α-NaFeO2-type KBiSe$_2$ by BLYP => volume 33.2 Å³/atom; vs observed: volume = 30.22 Å³/atom (298 K, diffraction)
chalcopyrite AgFeSe$_2$ by HSEsol => volume 23.6 Å³/atom
cerussite (lead carbonate) by SCAN => volume 13.4 Å³/atom; vs observed: volume = 13.54 Å³/atom (diffraction)
KInSe2 (space group C2/c) by r2SCAN+D3 => volume 31.3 Å³/atom; vs observed: volume = 31.17 Å³/atom (diffraction)